Calculations on Sn2TiZrS8 (P2/m) with PBE+D3(BJ) yield a volume of 21 Å³/atom. With GGA-PBEsol, we obtain for HfSi (Fm-3m) a volume of 19 Å³/atom. Measurements on HfSi (Pnma) find a volume of 16.97 Å³/atom (diffraction). With GFN1-xTB (tight binding), we obtain for Ga4PAs3 (P3m1) a volume of 24 Å³/atom. Calculations on NbNaO3 (R3m) with SCAN yield a volume of 13 Å³/atom. Measurements on NbNaO3 (Pbcm) find a volume of 11.88 Å³/atom (diffraction). With GGA-PBE, we obtain for MoHfO5 (Pm) (+3% uniaxial strain along [100]) a volume of 14 Å³/atom. With PBE+D3(BJ), we obtain for Cs2Se (P63/mmc) a volume of 40 Å³/atom. With PET-MAD-S 1.6 (machine-learned potential), we obtain for CdZn3S2Te2 (Amm2) (Ima2 order) a volume of 25 Å³/atom. With PET-MAD-S 1.6 (machine-learned potential), we obtain for W2MoGeSi5 (I4mm) a volume of 14 Å³/atom. Calculations on Ni2Ir2GeSi (P-6m2) with PET-OMat-S (machine-learned potential) yield a volume of 13 Å³/atom. With GGA-PBEsol, we obtain for Ni4Ti4GeSi3 (Pm) a volume of 13 Å³/atom. With r²SCAN, we obtain for Ge3Si (R3m) a volume of 22 Å³/atom. With GGA-PBE, we obtain for InAl5N6 (P31m) (-3% biaxial strain in the (0001) plane) a volume of 11 Å³/atom. With PET-OMat-S (machine-learned potential), we obtain for Li6NI3 (I4/m) a volume of 22 Å³/atom. With GGA-PBEsol, we obtain for Al2FeLa3O9 (P4/mmm) (+0.8% biaxial strain in the (001) plane) a volume of 11 Å³/atom. With MACE-MPA-0 (machine-learned potential), we obtain for Mn4LiNaS8 (F-43m) (at 5 GPa) a volume of 17 Å³/atom. Calculations on LaYLu2O6 (Pm) (+2% uniaxial strain along [100]) with r²SCAN yield a volume of 14 Å³/atom.